Calculated properties

| formula | space group | case | functional | mean atomic volume [A^3/atom] | expt. |
|---|---|---|---|---|---|
| chalcopyrite ZnSiP2 | I-42d | +2% (100) biaxial strain | PET-OMAD-S (machine-learned potential) | 19.1 | - |
| cubic ordered Zn0.75Cd0.25Se | P-43m | - | PET-OMAD-S+D3(BJ) (machine-learned potential) | 23.0 | - |
| trigonal Ga2AlBAs4 | P3m1 | - | DFT (LDA) | 20.0 | - |
| rhombohedral Ni2Ag3 intermetallic | R-3m | - | DFT (r2SCAN) | 14.7 | - |
| tetragonal AgGa2AsTe2 | I-4m2 | - | DFT-PBEsol | 27.4 | - |
| tetragonal Co2Pt8ZnCd intermetallic | I4/mmm | external pressure of 5 GPa | DFT-PBEsol | 14.1 | - |
| rhombohedral TlMgZnBO3Br2 | R3 | - | DFT (r2SCAN) | 23.2 | - |
| tetragonal Ru5NiAl6 intermetallic | P4/mmm | - | PET-OMat-S (machine-learned potential) | 13.3 | - |
| tetragonal magnesium silver arsenide MgAgAs | P4/nmm | - | DFT (r2SCAN) | 19.0 | MgAgAs (F-43m): volume 20.25 Å³/atom (diffraction) |
| trigonal titanium carbide Ti2C | P-3m1 | - | hybrid DFT (HSE06) | 13.1 | - |
| Ni2CuIn3 | P-3m1 | - | hybrid DFT (HSE06) | 15.6 | - |
| rhombohedral LaAlO3 | - | +1.6% (10-10) biaxial strain | DFT-PBEsol | 11.0 | unstrained LaAlO3 (R-3c): volume 10.85 Å³/atom (diffraction) |
| fcc Pb | - | - | EAM (force field) | 30.3 | volume 30.33 Å³/atom (diffraction) |
| cubic MgRhPtAl intermetallic | F-43m | - | DFT-PBEsol | 14.1 | - |
| rhombohedral Sc2ZnAl3 intermetallic | R-3m | +0.75% (0001) biaxial strain | r2SCAN-L | 17.6 | - |
| cubic Ba2MgSbO6 | Fm-3m | - | r2SCAN+D3(BJ) | 13.6 | - |